tetragonal ordered Na3OBr0.5I0.5 (space group P4/mmm) was studied in DFT (r2SCAN), where its calculated band gap equals 2.49 eV.
Within optB88-vdW, In2Ga3Sb5 (space group R3m) is found to have a N(E) within ~0.2 eV of EF of 0.038 states/eV per atom.
Within DFT (PBEsol), cubic ordered Zn0.25Cd0.75S (space group P-43m) is found to have a calculated Eg^dir of 1.203 eV.
When Ag2Te (P21/c) is measured, the band gap is 0.06 eV. beta-disilver telluride was studied in LDA (VWN), where its calculated band gap equals 0.00 eV.
hexagonal Al2B2N3As (space group P-6m2) was studied in rev-vdW-DF2, where its enthalpy of formation equals 1.26 eV/atom.
Within DFT (PBEsol), InGaAl2As3Sb (space group P21) (at 6 GPa) is found to have a mean atomic volume of 23.5 A^3/atom.
monoclinic Li4YTaO6 (lithium yttrium tantalum oxide) (space group C2) was studied in DFT (PBEsol), where its G_Hill equals 42.65 GPa and its Hill-averaged Young's modulus equals 112.8 GPa.
Within DFT (PBE), orthorhombic Nb4CN3 (space group Pmm2) (P = 12 GPa) is found to have a lattice constant a of 2.947 Å, a unit-cell edge length b of 5.680 Å, a c-axis lattice parameter of 5.094 Å, a theoretical density of 8.290 g cm⁻³, an average nearest-neighbor distance of 2.207 Å and a shortest Nb nearest-neighbour distance of 2.201 Å.
rhombohedral W3Zr2N5 (tungsten zirconium nitride) (space group R-3m) was studied in DFT (PBE), where its N(E) within ~0.2 eV of EF equals 0.467 states/eV per atom.
diamond (carbon) (ε_biax = -2% in the (001) plane) was studied in PBE+D3(BJ), where its lowest zone-center optical phonon frequency (negative if imaginary) equals 1342 cm-1.
trigonal LaYSc2O6 (lanthanum yttrium scandium oxide) (space group P-3m1) ([11-20]–[0001] shear strain: +3.6%) was studied in DFT (PBE), where its calculated Eg^dir equals 3.264 eV.
monoclinic ordered BiI0.5Br0.5 (space group Cm) was studied in PBE+D3(BJ), where its hole effective mass (harmonic mean over directions) equals 0.514 m₀.
Sn2Si5Ge7 (space group Imm2) (Imm2 order with 43% unlike pairs) was studied in DFT (PBE) (remark: doubtful: it includes the strain energy of another functional's geometry), where its enthalpy of formation equals 0.08 eV/atom.
Within vdW-DF, monoclinic Rb2AgAsO4 (space group P21/m) is found to have a calculated band gap of 1.69 eV.
hexagonal Zr-Cd compound ZrCd2 (space group P63/mmc) was studied in SevenNet-l3i5 (machine-learned potential), where its C44 equals 17.55 GPa.
A two-dimensional (2D) nanosheet of tantalum(IV) selenide was studied in DFT (r2SCAN), where its N(E) within ~0.2 eV of EF equals 0.572 states/eV per atom.
Within CHGNet 0.3.0 (machine-learned potential), HfTiSi2 (space group Pmc21) (+1.5% biaxial strain in the (001) plane, other dimensions held) is found to have a strain energy Es of 6.523 meV/atom and an average of the two in-plane principal stresses (tension taken as positive) of 4.231 GPa.
Experiment gives unstrained SrTiO3 (cubic perovskite, Pm-3m) a highest zone-centre phonon of 546 cm⁻¹ (earlier experimental reports). Within rigid-ion Morse (force field), cubic SrTiO3 (space group Pm-3m) (+4.5% biaxial strain in the (001) plane) (remark: without LO-TO splitting) is found to have a highest optical phonon frequency at Γ of 723 cm-1.
trigonal NbW3AlN5 (niobium tungsten aluminum nitride) (space group P3m1) was studied in PW91, where its N(E) within ~0.2 eV of EF equals 0.411 states/eV per atom.
Within DFT (PBE), cubic V3Ag3B (vanadium silver boride) (space group Fd-3m) is found to have a magnetic moment of 0.00 μB per atom.
orthorhombic ordered W0.25Mo0.75S2 (space group Imm2) (ε_biax = +1% in the (010) plane, all other strains zero) was studied in PET-OMat-S+D3(BJ) (machine-learned potential), where its strain energy Es equals 3.037 meV/atom and its average of the two in-plane principal stresses (tension taken as positive) equals 2.677 GPa.
Within DFT (PBE), monoclinic ordered AgBr0.5I0.5 (space group C2/m) ([010]–[100] shear strain: +2.4%) is found to have an electron band mass of 0.18 m₀.
La2PbS4 (space group I-42d) (-2.4% biaxial strain in the (110) plane, other dimensions held) was studied in DFT (PBEsol), where its average nearest-neighbor distance equals 2.855 Å, its shortest La nearest-neighbour distance equals 2.836 Å and its distance from lanthanum to the furthest atom in its first coordination sphere equals 3.108 Å.
AuInSn3 (space group Cc) (+1% biaxial strain in the (100) plane) was studied in PET-MAD-S 1.6 (machine-learned potential), where its mean atomic volume equals 25.4 A^3/atom.
Within DFT (PBEsol), hexagonal AlVN2H (space group P-6m2) (ε_biax = +2% in the (0001) plane) is found to have a lattice constant a of 2.967 Å, a c-axis lattice parameter of 5.984 Å, a theoretical density of 3.894 g cm⁻³, an average nearest-neighbor distance of 1.839 Å, a shortest V nearest-neighbour distance of 2.055 Å and a distance from vanadium to the furthest atom in its first coordination sphere of 2.055 Å.
orthorhombic ZrTeO4 (space group Cmmm) was studied in SevenNet-l3i5 (machine-learned potential), where its mean atomic volume equals 14.0 A^3/atom.
In experiments on GaN (wurtzite, P63mc), the bulk modulus is 207 GPa (single crystal, X-ray diffraction). Within GFN1-xTB (tight binding), hexagonal gallium mononitride (space group P63/mmc) is found to have an incompressibility of 90 GPa.
Within PW91, rhombohedral Sc-Ag-Al compound Sc2Ag5Al (space group R-3m) (lattice fixed to that of La2Ag5Al) is found to have a N(E) within ~0.2 eV of EF of 0.720 states/eV per atom.
When unstrained BP (zinc blende, F-43m) is measured, the bulk modulus is 174 GPa (powder, 300 K, XRD in diamond anvil cell). cubic boron monophosphide (space group F-43m) (lattice fixed to that of BAs) was studied in DFT (PBE), where its incompressibility equals 75 GPa.
monoclinic ordered Hf0.5Ti0.5N (space group C2) (ε_biax = -2.4% in the (001) plane) was studied in PET-MAD-S 1.6 (machine-learned potential), where its strain energy Es equals 15.26 meV/atom and its average of the two in-plane principal stresses (tension taken as positive) equals -9.775 GPa.
Experimentally, VB2 (P6/mmm) has a volume of 7.93 Å³/atom (295 K, diffraction). Within LAK, AlB2-type VB2 (space group P6/mmm) is found to have a mean atomic volume of 7.9 A^3/atom.
Within DFT (PBE), monoclinic ZnGaS2Cl (space group P2/m) is found to have an electron band mass of 0.19 m₀.